First-principles data

crystal, symmetry, case, theory, remark, result, experimental value
Ni2GeSi, Pmn21, -, MACE-MPA-0 (machine-learned potential), without LO-TO splitting, top optical phonon 355 cm-1, -
γ-NOTa, -, -, r2SCAN meta-GGA, doubtful: it includes the strain energy of another functional's geometry, energy of formation -2.2 eV/atom, -
AlInNSb, P3m1, "neutral V_Sb, 36-atom host supercell", DFT (PBE), -, mean outward shift of the defect site's first shell of neighbours -0.465 Å; largest shift of a host atom 0.546 Å, -
Co2AlBi, P21, "(001) surface, 10.0 Å film", DFT (PBEsol), -, density of states within about 0.2 eV of the Fermi level 1.745 states/eV per atom, -
In3Al2As4Sb, Cm, "Mg substituting for Al (next to 4 As), 1 in 6", DFT (PBE), -, substitution energy -0.1 eV, -
BaSrTi2O6, R3m, "Bi substituting for Ti (site 2 of 2), 1 in 8", DFT (PBEsol), -, calculated widest gap near the Fermi level 0.803 eV; calculated gap between filled and empty levels 0.000 eV, "Ba0.5Sr0.5TiO3 (alloy, Pm-3m): optical gap = 3.05 eV (film, spin-coated at 5500 rpm on Si(100), annealed 850 C, reflectance Tauc plot)"
ScIn3Si4O14, C2, -, DFT (PBEsol), -, mean distance from In to its 6 nearest neighbours 2.174 Å; mean distance from Sc to its 6 nearest neighbours 2.123 Å, -
GeNiSi(1 1 0) surface, F-43m, t_film = 9.9 Å, AM05, doubtful: it includes the strain energy of another functional's geometry, surface energy 1.2 J/m2, -
FeGa2Pt, P4/mmm, -, DFT (PBEsol), -, elastic constant C44 77.04 GPa; Poisson's ratio (Hill average) 0.376, -
Ge2N2O, Cc, -, SevenNet-0 (machine-learned potential), -, volume 14 Å³/atom, Ge2N2O (Cmc21): volume = 13.68 Å³/atom (diffraction)
Sc2PdPtSb2, P-4m2, -, DFT (PBEsol), -, elastic Debye temperature 308.2 K, -
Ag5Cl3I2, Immm, -, HSE06@PBE, -, calculated band gap 1.9 eV, -
Mo2NbS8Ti, P3m1, -, vdW-DF-cx, -, density of states within about 0.4 eV of the Fermi level 0.305 states/eV per atom, -
H2TiZr, Pmmm, "neutral V_Ti, supercell size: 32 atoms, reference: pure elements", PET-OMAD-S (machine-learned potential), -, defect formation energy 2.1 eV, -
ScAl2N3, P63mc, "neutral N vacancy (next to 1 Al and 3 Sc), 48-atom cell, from the pure elements", MACE-MPA-0 (machine-learned potential), -, defect formation energy 4.4 eV, -
Ge3MgO4, Amm2, -, PBE0, -, calculated band gap 2.9 eV, -